First-principles data

Na2ScF5 [Immm], pressurized to 6 GPa by DFT (r2SCAN) → volume 12.9 Å³/atom
CoGaS [Pmn21] by PET-OMat-S (machine-learned potential) → volume 14.6 Å³/atom
Mo3CP2 [R32] by PET-OMAD-S (machine-learned potential) → volume 12.8 Å³/atom
Sn2GeSe3 [Cm] by DFT (LDA) → volume 24.3 Å³/atom
Ti5Zn [P4/mmm] by DFT (PBEsol) → volume 16.1 Å³/atom
Hg2Al [Cmmm] by DFT (LDA) → volume 20.5 Å³/atom
GeSnSeTe [R-3m] by DFT (PBEsol) → volume 26.0 Å³/atom
MgHg2Zn2S5 [Imm2] by hybrid DFT (HSE06) → volume 22.8 Å³/atom
HgZn2Te3 [C2221] by DFT (PBEsol) → volume 29.9 Å³/atom
LaPd2Al3 [P6/mmm] by DFT (PBEsol) → volume 18.2 Å³/atom; vs observed: volume = 18.51 Å³/atom (diffraction)
Sc3SnO [Pm-3m] by DFT (PBEsol) → volume 17.0 Å³/atom
MgTiPd2 [Fm-3m] by DFT (PBEsol) → volume 15.4 Å³/atom
In3AlAs4 [Amm2] by PET-OMat-S+D3(BJ) (machine-learned potential) → volume 27.0 Å³/atom
FeIn3 [P42/mnm] by r2SCAN+rVV10 → volume 20.5 Å³/atom
Pt3Zn [P4/mmm] by DFT (r2SCAN) → volume 14.7 Å³/atom; vs observed: Pt3Zn (Pm-3m): volume = 14.75 Å³/atom (diffraction)
Rb3TaSe2Po2 [Fmm2] by DFT (PBEsol) → volume 40.1 Å³/atom
GaAl4P5 [I-4], -0.5% biaxial strain in the (110) plane by TM → volume 20.1 Å³/atom
RbPS2 [Cc] by DFT (r2SCAN) → volume 30.8 Å³/atom
Na4RaP2 [R-3m] by DFT (r2SCAN) → volume 26.3 Å³/atom
K4Cu4SeS3 [Imm2], -2.4% biaxial strain in the (010) plane by DFT (PBEsol) → volume 20.9 Å³/atom
Cs2Au2Zn2TeSe3 [Cm] by DFT (r2SCAN) → volume 30.8 Å³/atom
Ti3Pd5 [P4/mmm], biaxial ε_∥ = +0.8%, (110) plane by PET-MAD-S 1.6 (machine-learned potential) → volume 15.6 Å³/atom
SrSnTe2 [R-3m] by DFT (LDA) → volume 33.4 Å³/atom
CoCu2In2 [P3m1] by DFT (r2SCAN) (remark: doubtful) → volume 16.4 Å³/atom
ScHfSnN [P-6m2] by rSCAN → volume 16.6 Å³/atom
rock-salt hafnium carbide [Fm-3m], biaxial ε_∥ = +1%, (111) plane by hybrid DFT (HSE06) → volume 12.7 Å³/atom
magnesium boron nitride [P4/mmm], initial structure: P4/mmm by AM05 → volume 10.7 Å³/atom; vs observed: Mg3BN3 (P63/mmc): volume = 12.46 Å³/atom (diffraction)
Al6GaSb3As4 [R3m] by DFT (PBEsol) → volume 25.6 Å³/atom
Sr2Ni2GaGe [P4mm] by DFT (r2SCAN) → volume 22.5 Å³/atom
ZrMoS4 [Pm], -1.5% biaxial strain in the (001) plane by HSE06+D3(BJ) → volume 18.0 Å³/atom
NbRuCuAl [F-43m] by DFT (LDA) → volume 13.9 Å³/atom
NaZnCl3 [R-3] by DFT (LDA) → volume 20.7 Å³/atom